Simulation summary

tetragonal Pd6NiAg (P4/mmm), neutral silver vacancy defect (VAg), 32 atoms per supercell, pure elements as reference by PBEsol -> formation energy E_f 1.5 eV
fergusonite YNbO4 (C2/c), Ga substituting for Nb, 1 in 4 by TPSS -> calculated max. energy gap near EF 3.285 eV, calculated energy gap between occupied and unoccupied states 0.394 eV [experiment: YNbO4 (C2/c): optical gap = 4.4 eV (at an unstated temperature, from Tauc plots of transmittance, on a single crystal)]